Relaxed structures from a DFT study of Fe on C's site in Si2CN4 (Aea2)

They can include metastable forms and reference structures, such as a clean host or a free molecule. Learned potentials proposed many of the starting structures, and made any amorphous part.

A periodic cell (C23FeN96Si48, charge -2, atomic moments summing to 1.9 μB), relaxed in r2SCAN:
168
Lattice="0 -13.9259 0 0 0 -14.5487 10.9346 -6.963 -7.2743" pbc="T T T"
N 10.246 -16.965 -21.105
N 10.867 -8.371 -20.997
Si 7.668 -18.121 -19.406
Si 10.366 -16.693 -19.423
Si 8.768 -9.806 -19.436
N 10.563 -15.046 -19.077
N 8.34 -8.203 -19.106
C 8.184 -7.009 -19.149
N 7.975 -5.821 -19.097
N 8.869 -17.139 -18.658
N 7.518 -10.756 -18.664
N 10.236 -10.249 -18.641
Si 8.714 -16.758 -16.992
Si 7.689 -11.107 -16.994
Si 4.954 -9.783 -16.99
Si 10.423 -9.795 -17.004
Si 5.984 -4.14 -16.979
C 10.928 -20.88 -16.817
C 8.194 -13.934 -16.755
N 10.793 -8.154 -16.791
C 5.482 -6.962 -16.754
N 8.325 -15.132 -16.724
N 8.061 -12.736 -16.72
N 5.36 -8.16 -16.745
N 5.608 -5.764 -16.704
N 7.499 -17.717 -16.228
N 10.225 -17.101 -16.228
N 6.175 -10.75 -16.236
N 3.444 -10.115 -16.244
N 8.909 -10.144 -16.23
N 4.78 -3.162 -16.231
Si 7.651 -18.069 -14.553
Si 10.382 -16.739 -14.559
Si 0.518 -11.09 -14.562
Si 6.015 -11.104 -14.557
Si 8.75 -9.782 -14.559
Si 3.28 -9.741 -14.565
Si 4.935 -16.728 -14.55
Si 2.236 -4.117 -14.542
N 0.128 -12.654 -14.371
N 3.038 -8.087 -14.354
C 2.906 -6.892 -14.37
N 5.431 -15.127 -14.334
N 10.756 -15.108 -14.296
C 5.528 -13.927 -14.33
C 10.93 -13.915 -14.324
N 5.656 -12.729 -14.282
N 8.379 -8.154 -14.297
C 8.213 -6.96 -14.325
N 8.05 -5.766 -14.293
N 2.815 -5.692 -14.336
N 6.134 -17.738 -13.805
N 8.868 -17.095 -13.808
N 7.534 -10.742 -13.803
N 2.034 -10.601 -13.814
N 4.798 -10.141 -13.821
N 10.263 -10.13 -13.796
N 0.684 -3.983 -13.828
N 3.415 -3.088 -13.805
Fe 0.745 -13.903 -13.324
C 2.355 -14.094 -12.318
Si 2.124 -11.161 -12.194
Si 8.709 -16.742 -12.13
N 2.083 -12.83 -12.132
Si 7.685 -11.091 -12.121
Si 4.91 -9.827 -12.136
Si 10.407 -9.759 -12.116
Si 0.589 -4.164 -12.127
Si 5.978 -4.164 -12.124
Si 3.289 -2.658 -12.123
C 10.919 -20.855 -11.891
N 8.312 -15.118 -11.875
C 8.183 -13.92 -11.899
N 8.056 -12.722 -11.868
N 10.754 -8.123 -11.877
C 5.426 -6.992 -11.885
N 5.627 -5.802 -11.861
N 3.182 -14.938 -11.799
N 5.224 -8.182 -11.848
C 0.012 -6.941 -11.798
N 0.392 -5.8 -11.715
N 7.51 -17.734 -11.389
N 10.235 -17.062 -11.39
N 6.167 -10.742 -11.386
N 0.679 -10.624 -11.372
N 3.422 -10.278 -11.389
N 8.902 -10.13 -11.358
N 2.067 -3.671 -11.379
N 4.789 -3.182 -11.374
Si 7.677 -18.075 -9.706
Si 4.952 -16.739 -9.708
Si 10.391 -16.693 -9.707
Si 0.511 -11.084 -9.737
Si 5.995 -11.116 -9.715
Si 3.247 -9.815 -9.745
Si 8.739 -9.768 -9.667
Si 2.229 -4.117 -9.731
N 2.874 -8.164 -9.552
C 2.745 -6.962 -9.554
N 10.67 -15.039 -9.485
C 5.476 -13.937 -9.466
C 10.873 -13.852 -9.484
N 0.116 -12.716 -9.49
N 5.6 -12.736 -9.466
C 8.181 -6.963 -9.456
N 2.619 -5.761 -9.503
N 5.371 -15.134 -9.383
N 8.274 -8.165 -9.438
N 8.046 -5.768 -9.442
N 6.159 -17.725 -8.957
N 8.88 -17.091 -8.968
N 7.512 -10.77 -8.964
N 2.021 -10.742 -8.955
N 4.767 -10.144 -8.972
N 10.259 -10.065 -8.917
N 0.716 -3.772 -8.948
N 3.442 -3.175 -8.942
Si 8.718 -16.757 -7.282
Si 2.18 -11.099 -7.285
Si 7.653 -11.138 -7.287
Si 4.921 -9.79 -7.298
Si 6.002 -4.155 -7.283
Si 0.55 -4.13 -7.278
Si 3.28 -2.814 -7.275
Si 10.451 -9.772 -7.186
C 8.072 -13.975 -7.068
C 5.435 -6.967 -7.057
N 8.172 -15.173 -7.042
N 2.897 -15.113 -7.005
C 2.726 -13.92 -7.043
N 7.939 -12.778 -7.035
N 2.552 -12.727 -7.015
N 5.281 -8.162 -7.028
N 0.17 -5.759 -7.018
N 5.572 -5.771 -7.025
N 7.522 -17.772 -6.535
N 6.134 -10.752 -6.544
N 0.669 -10.734 -6.53
N 8.88 -10.229 -6.539
N 3.405 -10.134 -6.542
N 2.059 -3.777 -6.518
N 4.793 -3.17 -6.527
Si 4.948 -16.741 -4.851
Si 6.006 -11.099 -4.864
Si 3.267 -9.771 -4.864
Si 0.521 -11.072 -4.846
Si 2.205 -4.118 -4.835
N 5.327 -15.117 -4.587
C 5.472 -13.92 -4.62
N 0.144 -12.698 -4.586
N 5.616 -12.724 -4.592
N 2.913 -8.136 -4.606
C 2.74 -6.943 -4.618
N 2.567 -5.75 -4.575
N 6.15 -17.724 -4.108
N 2.041 -10.715 -4.117
N 4.783 -10.134 -4.119
N 0.699 -3.741 -4.086
N 3.429 -3.155 -4.1
Si 2.189 -11.057 -2.426
Si 0.528 -4.074 -2.394
Si 3.265 -2.775 -2.421
N 2.909 -15.073 -2.19
C 2.734 -13.878 -2.214
N 2.593 -12.683 -2.218
N 0.126 -5.698 -2.162
N 0.707 -10.622 -1.7
N 2.056 -3.744 -1.673

A periodic cell (C23FeN96Si48, charge -2, atomic moments summing to 2 μB), relaxed in r2SCAN:
168
Lattice="0 -13.9259 0 0 0 -14.5487 10.9346 -6.963 -7.2743" pbc="T T T"
N 10.254 -17.306 -21.105
N 10.24 -8.612 -20.705
Si 8.995 -9.599 -19.615
Si 10.44 -16.877 -19.451
Si 7.643 -18.069 -19.425
N 10.848 -15.249 -19.248
N 7.928 -5.769 -19.157
C 8.133 -6.961 -19.107
N 8.276 -8.15 -18.969
N 8.902 -17.138 -18.688
N 7.566 -10.626 -18.711
N 10.268 -10.323 -18.616
Si 7.702 -11.013 -17.072
Si 8.746 -16.702 -17.03
Si 10.428 -9.831 -17.009
Si 4.937 -9.722 -16.985
Si 5.993 -4.069 -16.998
N 8.408 -15.06 -16.815
C 8.227 -13.861 -16.828
N 8.045 -12.671 -16.781
N 10.84 -8.191 -16.81
N 5.634 -5.702 -16.751
N 5.218 -8.076 -16.678
C 5.433 -6.891 -16.747
N 10.245 -17.099 -16.257
N 6.191 -10.656 -16.256
N 7.505 -17.631 -16.245
N 3.427 -10.136 -16.243
N 8.919 -10.114 -16.224
N 4.773 -3.107 -16.249
Si 7.648 -18.001 -14.57
Si 4.895 -16.683 -14.568
Si 10.389 -16.709 -14.589
Si 0.581 -11.325 -14.568
Si 6.028 -11.043 -14.587
Si 3.242 -9.824 -14.556
Si 8.754 -9.729 -14.57
Si 2.237 -4.22 -14.585
N 10.746 -15.073 -14.351
N 0.513 -12.982 -14.386
N 5.685 -12.685 -14.362
C 2.791 -7.017 -14.379
N 2.786 -5.814 -14.445
N 5.194 -15.044 -14.27
C 5.435 -13.863 -14.341
C 10.928 -13.883 -14.313
N 2.808 -8.216 -14.262
N 8.4 -8.089 -14.316
C 8.194 -6.901 -14.344
N 7.987 -5.713 -14.309
N 6.143 -17.612 -13.82
N 8.88 -17.055 -13.817
N 2.073 -10.817 -13.803
N 7.529 -10.675 -13.807
N 4.793 -10.097 -13.832
N 10.258 -10.09 -13.792
N 0.717 -4.016 -13.826
N 3.415 -3.214 -13.829
Fe 0.719 -14.378 -13.429
N 2.291 -15.149 -12.305
C 2.157 -13.856 -12.25
Si 4.902 -9.698 -12.162
Si 3.13 -2.714 -12.194
Si 8.714 -16.688 -12.139
Si 2.251 -11.233 -12.127
Si 7.665 -11.02 -12.127
Si 10.401 -9.731 -12.111
Si 0.572 -4.269 -12.114
Si 5.919 -4.013 -12.143
N 8.359 -15.05 -11.894
C 8.172 -13.857 -11.909
N 7.983 -12.667 -11.869
N 10.761 -8.099 -11.855
N 5.214 -8.036 -11.937
C 0.11 -7.099 -11.914
C 5.354 -6.836 -11.927
N 5.483 -5.633 -11.862
N 2.755 -12.819 -11.784
N 0.329 -5.919 -11.792
N 7.463 -17.634 -11.401
N 10.226 -17.07 -11.387
N 4.714 -16.892 -11.426
N 0.706 -10.856 -11.382
N 6.158 -10.606 -11.404
N 3.413 -10.131 -11.403
N 2.083 -3.832 -11.375
N 8.899 -10.098 -11.346
Si 5.967 -11.024 -9.751
Si 7.629 -18.041 -9.734
Si 10.415 -16.762 -9.693
Si 4.9 -16.631 -9.728
Si 0.529 -11.151 -9.706
Si 3.236 -9.76 -9.738
Si 2.229 -4.132 -9.695
N 5.502 -12.636 -9.574
Si 8.733 -9.769 -9.647
C 10.916 -13.923 -9.482
C 5.386 -13.828 -9.507
N 2.8 -8.141 -9.49
C 8.136 -6.955 -9.474
C 2.732 -6.938 -9.459
N 7.934 -5.764 -9.514
C 0.028 -0.032 -9.476
N 10.78 -15.122 -9.437
N 5.273 -15.024 -9.372
N 8.307 -8.146 -9.399
N 2.665 -5.736 -9.358
N 0.147 -12.76 -9.336
N 6.119 -17.631 -8.992
N 8.886 -17.13 -8.977
N 7.489 -10.776 -8.979
N 2.043 -10.742 -8.963
N 4.766 -10.05 -8.979
N 3.406 -3.106 -8.959
N 10.267 -10.102 -8.913
N 0.713 -3.798 -8.932
Si 8.775 -16.826 -7.285
Si 7.558 -11.267 -7.316
Si 2.197 -11.049 -7.281
Si 4.925 -9.725 -7.297
Si 0.541 -4.109 -7.257
Si 5.961 -4.079 -7.312
Si 3.253 -2.752 -7.283
N 7.596 -12.968 -7.239
Si 10.35 -9.956 -7.166
C 8.07 -14.07 -7.124
C 5.421 -6.898 -7.076
N 5.519 -5.696 -7.082
N 8.528 -15.179 -6.972
N 2.849 -15.059 -7.022
C 2.717 -13.861 -7.022
N 2.579 -12.665 -6.954
N 5.31 -8.098 -7.015
N 0.176 -5.732 -6.936
N 7.482 -17.712 -6.558
N 6.099 -10.729 -6.56
N 3.399 -10.052 -6.552
N 0.674 -10.69 -6.546
N 8.859 -10.566 -6.537
N 2.055 -3.733 -6.517
N 4.774 -3.087 -6.54
Si 4.934 -16.64 -4.863
Si 0.526 -11.045 -4.871
Si 6.063 -10.991 -4.852
Si 3.271 -9.712 -4.87
Si 2.208 -4.074 -4.839
N 5.288 -15.013 -4.615
C 0.001 -13.87 -4.625
C 5.472 -13.816 -4.612
N 0.176 -12.678 -4.62
N 5.65 -12.628 -4.552
N 2.886 -8.083 -4.62
C 2.741 -6.888 -4.615
N 2.597 -5.692 -4.55
N 6.148 -17.618 -4.121
N 2.038 -10.665 -4.131
N 4.785 -10.053 -4.121
N 0.688 -3.732 -4.094
N 3.418 -3.088 -4.111
Si 2.209 -11.087 -2.466
Si 0.521 -4.121 -2.419
Si 3.24 -2.779 -2.425
N 2.666 -12.71 -2.344
C 2.728 -13.906 -2.239
N 0.113 -5.759 -2.205
N 2.812 -15.104 -2.107
N 0.696 -10.786 -1.697
N 2.058 -3.809 -1.704

A periodic cell (C11FeN48Si24, charge -2, atomic moments summing to 1.9 μB), relaxed in r2SCAN with forces of up to 0.40 eV/Å left:
84
Lattice="10.9346 0 0 5.4673 -6.963 -7.2743 5.4673 6.963 -7.2743" pbc="T T T"
C 16.395 -0.003 -14.313
N 19.254 -1.206 -11.899
C 13.652 0.017 -11.873
C 19.142 -0.006 -11.922
N 18.992 1.188 -11.85
N 13.8 -1.181 -11.848
N 13.538 1.221 -11.816
Si 13.117 -4.305 -9.696
Si 7.654 -4.107 -9.695
Si 10.414 -2.805 -9.704
Si 15.814 -2.848 -9.702
Si 16.953 2.731 -9.716
Si 11.454 2.874 -9.717
Si 8.697 4.165 -9.707
Si 14.256 4.222 -9.656
C 16.413 -0.064 -9.498
C 10.951 0.033 -9.477
N 16.866 1.051 -9.511
N 10.759 -1.159 -9.441
N 15.966 -1.182 -9.436
N 11.147 1.224 -9.447
N 11.611 -3.793 -8.952
N 17.106 -3.678 -8.956
N 14.338 -3.306 -8.951
N 8.895 -3.158 -8.954
N 7.502 3.189 -8.95
N 12.93 3.319 -8.956
N 10.208 3.791 -8.95
N 15.659 3.502 -8.949
Si 5.902 -4.141 -7.275
Si 11.455 -4.148 -7.28
Si 8.697 -2.839 -7.271
Si 14.17 -2.827 -7.306
Si 7.672 2.801 -7.277
Si 13.119 2.838 -7.309
Si 10.376 4.143 -7.274
Si 15.914 4.07 -7.303
N 13.614 -1.225 -7.16
C 13.541 -0.021 -7.191
N 13.439 1.179 -7.186
C 8.267 -0.003 -7.071
N 8.223 1.201 -7.097
N 5.527 5.605 -7.109
N 11.068 -5.77 -6.984
N 16.124 -5.596 -7.007
N 8.328 -1.207 -6.991
N 10.777 5.764 -7.022
N 15.714 -2.958 -6.552
N 7.476 -3.802 -6.527
N 12.97 -3.802 -6.528
N 10.224 -3.192 -6.526
N 6.143 2.987 -6.532
N 11.601 3.177 -6.531
N 14.366 3.694 -6.518
N 8.859 3.806 -6.518
Si 13.13 -4.163 -4.862
Si 4.902 -2.767 -4.858
Si 11.461 2.826 -4.851
Si 14.213 4.139 -4.88
Si 7.648 -4.119 -4.846
Si 10.387 -2.823 -4.847
Si 5.986 2.792 -4.845
Si 8.689 4.144 -4.837
N 10.855 -1.207 -4.633
C 10.971 -0.007 -4.622
N 11.109 1.191 -4.574
C 5.406 0.012 -4.482
N 5.497 1.21 -4.497
N 5.284 -1.185 -4.4
N 6.121 -3.757 -4.121
N 11.598 -3.825 -4.116
N 3.387 -3.164 -4.111
N 8.855 -3.1 -4.096
N 7.499 3.144 -4.093
N 12.975 3.191 -4.105
N 4.787 3.806 -4.104
N 10.225 3.781 -4.114
N 7.825 0.991 -2.32
N 2.881 -1.167 -2.184
C 2.698 0.025 -2.186
N 2.545 1.22 -2.156
N 8.9 -1.124 -1.872
C 8.637 0.157 -1.772
Fe 10.125 -0.016 -0.552

A periodic cell (C11FeN48Si24, charge -3, atomic moments summing to 2.9 μB), relaxed in r2SCAN with forces of up to 0.21 eV/Å left:
84
Lattice="10.9346 0 0 5.4673 -6.963 -7.2743 5.4673 6.963 -7.2743" pbc="T T T"
C 16.378 0.061 -14.308
N 13.75 -1.185 -11.861
C 13.641 0.017 -11.894
N 13.54 1.218 -11.848
N 18.852 1.194 -11.796
C 19.116 0.012 -11.666
N 19.332 -1.155 -11.463
Si 7.734 -3.989 -9.795
Si 13.204 -4.271 -9.659
Si 10.477 -2.793 -9.73
Si 15.9 -2.767 -9.702
Si 11.445 2.846 -9.745
Si 16.948 2.904 -9.692
Si 8.755 4.239 -9.734
Si 14.161 4.194 -9.655
C 10.891 0.044 -9.562
N 10.862 1.253 -9.611
N 10.909 -1.158 -9.457
C 16.41 0.072 -9.471
N 16.124 -1.098 -9.446
N 16.683 1.247 -9.437
N 17.184 -3.643 -8.993
N 14.401 -3.191 -8.965
N 8.965 -3.108 -8.957
N 12.971 3.073 -8.98
N 7.535 3.288 -8.962
N 10.267 3.866 -8.97
N 11.678 -3.758 -8.946
N 15.693 3.769 -8.917
Fe 15.339 6.859 -7.374
N 5.654 -5.833 -7.253
Si 6.031 -4.249 -7.342
Si 11.484 -4.097 -7.279
Si 14.256 -2.885 -7.285
Si 8.758 -2.781 -7.288
N 12.757 0.842 -7.342
Si 13.029 2.541 -7.32
Si 7.702 2.894 -7.296
Si 10.429 4.195 -7.287
C 13.334 -0.206 -7.17
Si 15.654 3.848 -7.187
C 8.258 0.059 -7.099
N 8.151 1.26 -7.123
N 10.99 -5.698 -6.992
N 13.881 -1.26 -6.955
N 8.367 -1.142 -7.027
N 10.797 5.824 -6.995
N 15.775 -3.167 -6.558
N 7.562 -3.766 -6.547
N 13.008 -3.82 -6.519
N 10.289 -3.086 -6.52
N 6.212 3.193 -6.524
N 11.615 3.208 -6.55
N 8.911 3.852 -6.528
N 14.401 2.918 -6.442
N 15.112 5.257 -6.409
Si 14.37 4.301 -5.077
Si 7.702 -4.109 -4.873
Si 4.964 -2.815 -4.898
Si 11.536 2.937 -4.851
Si 13.144 -4.146 -4.833
Si 10.404 -2.732 -4.833
Si 6.061 2.819 -4.842
Si 8.74 4.162 -4.834
N 5.285 -1.19 -4.578
N 10.75 -1.087 -4.601
C 5.516 -0.008 -4.631
C 10.947 0.107 -4.594
N 5.734 1.172 -4.639
N 11.152 1.295 -4.547
N 13.035 3.359 -4.172
N 6.187 -3.747 -4.13
N 11.642 -3.681 -4.089
N 3.451 -3.17 -4.118
N 8.908 -3.149 -4.087
N 7.589 3.124 -4.084
N 4.843 3.766 -4.099
N 10.283 3.887 -4.121
C 2.79 0.118 -2.306
N 2.672 1.314 -2.342
N 8.24 -1.191 -2.19
N 2.929 -1.087 -2.24
N 7.99 1.114 -2.033
C 8.526 -0.018 -1.702

A periodic cell (C23FeN96Si48, charge -1, atomic moments summing to 4.4 μB), relaxed in r2SCAN with forces of up to 0.11 eV/Å left:
168
Lattice="0 -13.9259 0 0 0 -14.5487 10.9346 -6.963 -7.2743" pbc="T T T"
N 10.265 -17.122 -21.092
N 9.71 -8.601 -20.799
Fe 9.879 -6.753 -20.784
Si 8.819 -9.719 -19.57
Si 7.692 -18.134 -19.425
Si 10.396 -16.748 -19.429
N 8.249 -5.856 -19.378
N 10.713 -15.121 -19.121
C 8.137 -7.028 -18.967
N 8.887 -17.152 -18.664
N 7.511 -10.691 -18.692
N 8.195 -8.192 -18.692
N 10.237 -10.213 -18.619
Si 8.725 -16.724 -17.002
Si 7.68 -11.057 -17.037
Si 4.93 -9.78 -16.999
Si 10.399 -9.797 -16.983
Si 6.005 -4.149 -16.969
N 8.341 -15.098 -16.771
C 8.198 -13.897 -16.801
N 8.051 -12.702 -16.769
C 10.919 -6.968 -16.764
N 10.825 -8.169 -16.706
N 5.278 -8.147 -16.733
C 5.469 -6.961 -16.729
N 5.667 -5.771 -16.666
N 7.517 -17.692 -16.231
N 10.238 -17.081 -16.24
N 6.163 -10.725 -16.248
N 3.416 -10.124 -16.25
N 8.894 -10.134 -16.214
N 4.784 -3.173 -16.231
Si 7.67 -18.051 -14.555
Si 4.938 -16.724 -14.554
Si 10.393 -16.725 -14.564
Si 0.527 -11.207 -14.569
Si 6 -11.078 -14.574
Si 3.245 -9.766 -14.575
Si 8.735 -9.771 -14.551
Si 2.193 -4.108 -14.542
N 5.319 -15.098 -14.303
N 10.773 -15.103 -14.289
C 5.47 -13.902 -14.335
N 0.178 -12.815 -14.346
N 5.627 -12.707 -14.306
N 2.885 -8.132 -14.312
N 8.37 -8.139 -14.281
C 2.736 -6.935 -14.338
C 8.207 -6.945 -14.317
N 8.045 -5.75 -14.292
N 2.596 -5.738 -14.309
N 6.157 -17.689 -13.803
N 8.881 -17.08 -13.806
N 2.048 -10.737 -13.825
N 7.51 -10.727 -13.805
N 4.775 -10.108 -13.833
N 10.244 -10.126 -13.779
N 0.7 -3.749 -13.784
N 3.429 -3.155 -13.795
Si 2.187 -11.096 -12.16
Si 4.91 -9.756 -12.156
Si 8.723 -16.73 -12.127
Si 7.652 -11.089 -12.131
Si 10.382 -9.764 -12.099
Si 0.548 -4.145 -12.11
Si 5.996 -4.125 -12.127
Si 3.27 -2.795 -12.118
N 8.31 -15.114 -11.862
C 2.732 -13.905 -11.888
C 8.154 -13.919 -11.898
N 7.988 -12.726 -11.876
N 5.264 -8.128 -11.881
C 0.024 -6.977 -11.895
C 5.433 -6.936 -11.906
C 10.893 -6.937 -11.879
N 0.284 -5.802 -11.878
N 5.598 -5.743 -11.871
N 2.912 -15.097 -11.849
N 2.558 -12.715 -11.849
N 10.718 -8.13 -11.838
N 7.52 -17.725 -11.383
N 10.243 -17.064 -11.386
N 0.683 -10.734 -11.391
N 6.137 -10.703 -11.407
N 3.404 -10.128 -11.398
N 2.066 -3.767 -11.359
N 4.792 -3.147 -11.371
N 8.878 -10.158 -11.348
Si 5.938 -11.113 -9.752
Si 7.673 -18.092 -9.707
Si 4.947 -16.734 -9.69
Si 10.407 -16.724 -9.699
Si 0.507 -11.103 -9.724
Si 3.235 -9.778 -9.722
Si 8.674 -9.818 -9.662
Si 2.21 -4.131 -9.685
N 5.416 -12.718 -9.631
N 10.723 -15.074 -9.456
C 5.387 -13.918 -9.533
N 0.073 -12.724 -9.494
C 2.716 -6.957 -9.464
C 8.117 -7.003 -9.471
N 5.346 -15.118 -9.389
C 10.891 -13.88 -9.449
N 2.839 -8.157 -9.444
N 8.191 -8.206 -9.449
N 2.593 -5.758 -9.419
N 8.021 -5.799 -9.431
N 6.155 -17.725 -8.957
N 8.891 -17.124 -8.964
N 7.461 -10.851 -8.976
N 2.026 -10.763 -8.97
N 4.753 -10.125 -8.975
N 10.207 -10.083 -8.895
N 0.697 -3.778 -8.931
N 3.432 -3.166 -8.933
Si 8.757 -16.801 -7.279
N 7.35 -13.064 -7.322
Si 7.517 -11.373 -7.318
Si 2.18 -11.099 -7.288
Si 4.911 -9.792 -7.293
Si 5.994 -4.162 -7.283
Si 0.534 -4.124 -7.257
Si 3.276 -2.808 -7.255
Si 10.188 -9.974 -7.155
C 7.894 -14.124 -7.148
N 2.917 -15.106 -6.984
C 2.737 -13.914 -7.027
N 2.556 -12.723 -7.01
N 5.308 -8.17 -7.017
C 5.444 -6.974 -7.048
C 0 -6.945 -7.029
N 0.164 -5.752 -6.979
N 5.58 -5.776 -7.012
N 8.405 -15.194 -6.931
N 3.382 -10.108 -6.552
N 7.523 -17.773 -6.548
N 6.086 -10.781 -6.544
N 8.857 -10.842 -6.466
N 0.664 -10.744 -6.542
N 2.047 -3.766 -6.501
N 4.797 -3.175 -6.521
Si 0.514 -11.085 -4.859
Si 6.011 -11.096 -4.853
Si 3.253 -9.77 -4.87
Si 4.969 -16.755 -4.843
Si 2.195 -4.121 -4.821
N 5.39 -15.145 -4.554
C 5.51 -13.938 -4.59
N 0.126 -12.707 -4.592
N 5.635 -12.74 -4.565
N 2.89 -8.138 -4.598
C 2.718 -6.945 -4.605
N 2.547 -5.752 -4.553
N 6.168 -17.794 -4.117
N 2.032 -10.73 -4.125
N 4.762 -10.142 -4.122
N 0.683 -3.739 -4.065
N 3.441 -3.168 -4.096
Si 2.193 -11.089 -2.446
Si 0.503 -4.088 -2.381
Si 3.265 -2.797 -2.422
N 2.895 -15.102 -2.162
C 2.744 -13.905 -2.211
N 2.616 -12.708 -2.221
N 0.114 -5.719 -2.117
N 0.695 -10.717 -1.695
N 2.038 -3.751 -1.669

A periodic cell (C11FeN48Si24, charge -1, atomic moments summing to 4.3 μB), relaxed in r2SCAN with forces of up to 0.48 eV/Å left:
84
Lattice="10.9346 0 0 5.4673 -6.963 -7.2743 5.4673 6.963 -7.2743" pbc="T T T"
C 16.434 -0.034 -14.335
Fe 11.329 0.187 -13.386
N 13.065 1.037 -12.159
C 13.615 -0.047 -11.971
C 19.126 -0.06 -11.862
N 18.875 1.118 -11.904
N 14.083 -1.138 -11.791
N 19.37 -1.239 -11.744
Si 13.181 -4.159 -9.713
Si 7.669 -4.141 -9.706
Si 10.434 -2.873 -9.73
Si 15.883 -2.804 -9.732
Si 11.45 2.818 -9.722
Si 16.918 2.844 -9.691
Si 8.711 4.128 -9.71
Si 14.206 4.099 -9.703
C 10.962 -0.033 -9.55
N 10.839 -1.233 -9.534
N 16.177 -1.155 -9.534
C 16.348 0.034 -9.519
N 11.095 1.169 -9.53
N 16.498 1.228 -9.455
N 11.658 -3.817 -8.962
N 17.136 -3.665 -8.968
N 8.927 -3.213 -8.967
N 14.38 -3.18 -8.962
N 7.508 3.159 -8.952
N 12.964 3.155 -8.958
N 10.227 3.759 -8.953
N 15.721 3.82 -8.932
Si 11.492 -4.172 -7.291
Si 5.892 -4.057 -7.293
Si 8.739 -2.84 -7.3
Si 14.177 -2.784 -7.291
Si 7.687 2.763 -7.284
Si 13.148 2.816 -7.279
Si 10.4 4.113 -7.279
Si 15.954 4.129 -7.203
N 16.111 -5.517 -7.097
N 8.415 -1.202 -7.054
N 13.551 -1.212 -7.131
C 8.356 0 -7.1
C 13.56 -0.008 -7.094
N 8.329 1.206 -7.093
N 11.097 -5.799 -7.027
N 13.546 1.195 -7.004
N 10.834 5.731 -7.033
N 7.478 -3.741 -6.561
N 6.13 2.866 -6.575
N 5.673 5.488 -6.577
N 13.004 -3.822 -6.533
N 10.251 -3.226 -6.543
N 15.725 -2.874 -6.547
N 11.611 3.127 -6.538
N 8.863 3.82 -6.539
N 14.355 3.78 -6.537
Si 7.592 -4.172 -4.917
Si 13.128 -4.193 -4.86
Si 10.368 -2.889 -4.862
Si 6.056 2.746 -4.868
Si 11.492 2.755 -4.86
Si 8.775 4.148 -4.861
Si 14.246 4.103 -4.86
Si 4.894 -2.755 -4.844
N 10.606 -1.236 -4.58
C 10.887 -0.062 -4.617
N 11.157 1.113 -4.606
C 5.494 -0.013 -4.418
N 5.862 1.131 -4.396
N 5.131 -1.16 -4.347
N 11.623 -3.785 -4.105
N 6.133 -3.733 -4.116
N 8.888 -3.375 -4.091
N 3.409 -3.242 -4.103
N 13.005 3.135 -4.125
N 7.533 3.243 -4.104
N 4.8 3.656 -4.106
N 10.27 3.72 -4.12
N 8.299 -1.232 -2.323
C 8.219 -0.027 -2.288
N 2.846 -1.21 -2.197
C 2.684 -0.013 -2.191
N 8.107 1.173 -2.239
N 2.529 1.182 -2.133

A periodic cell (C11FeN48Si24, charge -1, atomic moments summing to 4.3 μB), relaxed in r2SCAN with forces of up to 0.37 eV/Å left:
84
Lattice="10.9346 0 0 5.4673 -6.963 -7.2743 5.4673 6.963 -7.2743" pbc="T T T"
C 16.423 -0.007 -14.328
C 19.12 -0.055 -11.864
C 13.653 0.029 -11.923
N 13.52 1.227 -11.936
N 19.224 -1.259 -11.799
N 13.806 -1.166 -11.85
N 18.975 1.141 -11.844
Si 13.16 -4.173 -9.696
Si 10.413 -2.867 -9.71
Si 15.827 -2.75 -9.702
Si 11.463 2.801 -9.717
Si 16.973 2.795 -9.702
Si 14.217 4.087 -9.692
Si 8.759 4.155 -9.711
Si 7.594 -4.145 -9.648
N 15.951 -1.082 -9.484
C 10.92 -0.033 -9.497
C 16.424 0.024 -9.47
N 11.125 1.156 -9.484
N 10.71 -1.221 -9.447
N 16.895 1.131 -9.404
N 15.669 3.585 -8.951
N 11.644 -3.805 -8.944
N 17.097 -3.571 -8.921
N 8.923 -3.304 -8.941
N 14.348 -3.194 -8.936
N 12.958 3.17 -8.944
N 7.514 3.282 -8.939
N 10.245 3.751 -8.939
Si 11.49 -4.153 -7.265
Si 8.759 -2.807 -7.29
Si 14.16 -2.752 -7.274
Si 7.691 2.838 -7.277
Si 13.154 2.827 -7.266
Si 10.417 4.132 -7.268
Si 15.951 4.104 -7.291
Si 5.9 -3.953 -7.214
N 8.464 -1.151 -7.184
C 8.346 0.048 -7.174
N 5.686 5.573 -7.238
N 13.468 -1.206 -7.145
C 13.513 -0.001 -7.098
N 8.259 1.249 -7.125
N 10.832 5.757 -7.055
N 11.07 -5.771 -7
N 13.527 1.201 -6.995
N 5.307 -5.409 -6.767
N 13.013 -3.818 -6.524
N 7.488 -3.635 -6.517
N 10.27 -3.176 -6.527
N 15.71 -2.776 -6.53
N 6.155 2.981 -6.526
N 11.63 3.167 -6.506
N 8.892 3.828 -6.519
N 14.384 3.768 -6.524
Si 13.159 -4.197 -4.858
Si 7.641 -4.108 -4.885
Si 14.216 4.104 -4.851
Si 10.412 -2.846 -4.843
Si 4.919 -2.747 -4.824
Si 6.029 2.782 -4.841
Si 11.46 2.805 -4.831
Si 8.732 4.179 -4.845
N 10.815 -1.216 -4.563
C 10.911 -0.014 -4.603
N 11.003 1.191 -4.578
C 5.483 0.001 -4.41
N 5.674 1.188 -4.415
N 5.289 -1.183 -4.306
N 6.144 -3.752 -4.105
N 11.633 -3.827 -4.112
N 3.415 -3.199 -4.1
N 8.886 -3.178 -4.107
N 13.004 3.081 -4.08
N 7.539 3.182 -4.095
N 4.8 3.757 -4.109
N 10.26 3.821 -4.104
N 3.093 -1.102 -2.297
C 2.63 -0.005 -2.156
C 8.244 -0.038 -2.188
N 8.048 1.154 -2.192
N 8.444 -1.226 -2.14
N 2.107 1.095 -1.932
Fe 0.519 0.252 -0.47
